Fe$_{3}$GaSi$_{2}$ in #191 | r2SCAN | net magnetization 0.0 μ_B/atom
M-neodymium tantalate | r2SCAN | electronic contribution to the dielectric constant from r2SCAN 4.29; vs experiment: electronic permittivity = 4.57 (M-type fergusonite, I2/a, ceramic, 300 K, infrared reflectivity fit)
chalcopyrite BeGeP$_{2}$ | G0W0 with spin-orbit coupling | computed band gap 1.8 eV
Zr2GaC in P63/mmc, (10-10) surface | r2SCAN | work function Φ 3.3 eV
rock-salt strontium sulfide(100) surface | r2SCAN+rVV10 | surface formation energy 0.6 J m-2
Fe3InSn2 in P6/mmm, (0001) surface | r2SCAN | E$_{ad}$ (intact H$_{2}$O, r2SCAN) -0.39 eV
Na$_{6}$MgZr$_{3}$Si$_{2}$O$_{8}$(PO$_{4}$)$_{4}$ in #1 | G0W0 with the Bethe-Salpeter equation (from r2SCAN) | computed E$_{g}$^opt (G0W0+BSE) 6.15 eV | lowest G₀W₀-BSE excitation energy at Q = 0 6.15 eV | computed exciton binding energy included in the optical gap 1.59 eV
Ti$_{8}$CN$_{3}$ in #65 | r2SCAN | modulus of rigidity (G) 131 GPa | modulus of elasticity in tension 325 GPa